Formula; Symmetry; System; observed; Method; Remark; Result
orthorhombic ordered MgS0.4Se0.6; Imm2, #44; -; -; PET-MAD-S 1.6 (machine-learned potential); -; minimum optical phonon frequency ω_min at the Γ point (imaginary modes negative) 55.84 1/cm
hexagonal LaTi3; P-6m2, #187; -; -; DFT (r2SCAN); doubtful; average vF 2.481 10⁵ m/s
trigonal In3Al3P2Sb4; P3m1, #156; -; -; DFT (PBEsol); -; minimum optical phonon frequency ω_min at the Γ point (imaginary modes negative) 25.49 1/cm
RbScO2; P63/mmc; +2% uniaxial strain along [1-100], other dimensions held; -; CAM-B3LYP; without LO-TO splitting; highest-frequency Γ mode without LO–TO splitting 612 1/cm
CaIrO3-type magnesium metasilicate; -; uniaxial strain ε = +1% along [010]; unstrained MgSiO3 (R-3): highest zone-centre phonon 802 cm⁻¹ (powder, 293 K, Raman spectroscopy); r2SCAN+D4; without LO-TO splitting; highest-frequency Γ mode without LO–TO splitting 834 1/cm
cubic diamond (carbon); -; (110) in-plane biaxial strain of -2.4%; unstrained C (Fd-3m): volume 5.67 Å³/atom (323 K, diffraction); PET-OMAD-S (machine-learned potential); -; V/N 5.4 Å3/atom
hexagonal Mg3Ir2PtIn3; P-62m, #189; -; -; SevenNet-l3i5 (machine-learned potential); -; enthalpy of formation -0.41 eV atom⁻¹
cubic ordered Al0.75In0.25As; P-43m, #215; P = 6 GPa; -; DFT (r2SCAN); without LO-TO splitting; highest-frequency Γ mode without LO–TO splitting 398 1/cm